Within PET-OMat-S+D3(BJ) (machine-learned potential), W₂S₃Te (space group Pmc2₁) is found to have an incompressibility of 57 GPa.

Within GFN1-xTB (tight binding), W2MoReSe8 (space group Pmm2) (remark: doubtful: it relaxed to a cell whose proportions differ from the given one's by over 8%) is found to have an incompressibility of 46 GPa.

InGa₂Al₃As₆ (space group P31m) was studied in DFT-r2SCAN, where its incompressibility equals 72 GPa.

Within MACE-MPA-0 (machine-learned potential), TaNbP2 (space group Cm) is found to have an incompressibility of 193 GPa.

Zn₄Hg₂SeSTe₄ (space group C2) was studied in PET-OMat-S (machine-learned potential), where its incompressibility equals 43 GPa.

TiGe (space group Fm3̄m) was studied in MACE-MPA-0 (machine-learned potential), where its incompressibility equals 128 GPa.

Within MACE-MPA-0 (machine-learned potential), ZnSnO3 (space group Pca21) is found to have an incompressibility of 148 GPa.

Within MACE-MPA-0 (machine-learned potential), ScNbO₄ (space group Cmmm) is found to have an incompressibility of 173 GPa.

rock-salt LaAs (space group Fm3̄m) was studied in DFT-PBE, where its incompressibility equals 64 GPa. Measurements on it find a bulk modulus of 92 GPa.

Pt₃Ga₂Sn₂ (space group Cm) was studied in SevenNet-l3i5 (machine-learned potential), where its incompressibility equals 105 GPa.

Within PET-OMat-S (machine-learned potential), TaNb3As2N2 (space group Pmm2) is found to have an incompressibility of 219 GPa.

Within SevenNet-0 (machine-learned potential), SnGeSiTe₆ (space group Cc) (remark: doubtful: it relaxed to a cell whose proportions differ from the given one's by over 8%) is found to have an incompressibility of 8 GPa.

Within DFT-PBE, Y₆PbSn (space group P4/mmm) is found to have an incompressibility of 50 GPa.

Within GFN1-xTB (tight binding), SiGe (space group P63/mmc) is found to have an incompressibility of 105 GPa.

Within PET-OMat-S (machine-learned potential), Ta₂WCo₉ (space group R3m) is found to have an incompressibility of 232 GPa.

3R-InSe was studied in PET-OMat-S+D3(BJ) (machine-learned potential), where its incompressibility equals 28 GPa. As measured, it has a bulk modulus of 24 GPa (γ, single crystal, single-crystal XRD).

HgMgS₂ (space group P3m1) was studied in SevenNet-l3i5+D3(BJ) (machine-learned potential), where its incompressibility equals 54 GPa.

TaRuAlCo (space group Pmmm) was studied in PET-OMat-S (machine-learned potential), where its incompressibility equals 207 GPa.

LaYRu₆Si₄ (space group Pmmm) was studied in PET-OMat-S (machine-learned potential), where its incompressibility equals 173 GPa.

Pb₂HfTaO₆ (space group Fm3̄m) was studied in MACE-MPA-0 (machine-learned potential), where its incompressibility equals 158 GPa.

Within DFT-PBEsol, Mn (space group Fm3̄m) is found to have an incompressibility of 311 GPa. Measurements on Mn (I-43m) find a bulk modulus of 131 GPa (powder, X-ray diffraction in a diamond anvil cell to 42 GPa).

B₂SbAs (space group P4̄m2) (same cell size and shape as B₂SbP) was studied in DFT-PBE, where its incompressibility equals 155 GPa.

TiNiSi (space group F4̄3m) was studied in DFT-PBEsol, where its incompressibility equals 168 GPa.

Sr₄ScNbSe₈ (space group C2/m) was studied in MACE-MPA-0 (machine-learned potential), where its incompressibility equals 46 GPa.

Within PET-OMat-S (machine-learned potential), V₄CN₃ (space group Pm3̄m) is found to have an incompressibility of 303 GPa.

ω-Ti was studied in DFT-PBEsol, where its incompressibility equals 120 GPa. Experimentally, it has a bulk modulus of 111 GPa (polycrystal, resonant ultrasound).

Within SevenNet-0 (machine-learned potential), SnWO₅ (space group Pm) is found to have an incompressibility of 105 GPa.

Within SevenNet-0 (machine-learned potential), YSc₇N₈ (space group Cmmm) is found to have an incompressibility of 196 GPa.

Zr3Si3N8 (space group R3) was studied in MACE-MPA-0 (machine-learned potential), where its incompressibility equals 128 GPa.

B2NP (space group P-6m2) was studied in GFN1-xTB (tight binding) (remark: doubtful: it relaxed to a cell whose proportions differ from the given one's by over 8%), where its incompressibility equals 108 GPa.

Within PET-MAD-S 1.6 (machine-learned potential), SnGeSi₄ (space group Imm2) is found to have an incompressibility of 74 GPa.

HfNbN₂ (space group Cm) was studied in PET-MAD-S 1.6 (machine-learned potential), where its incompressibility equals 231 GPa.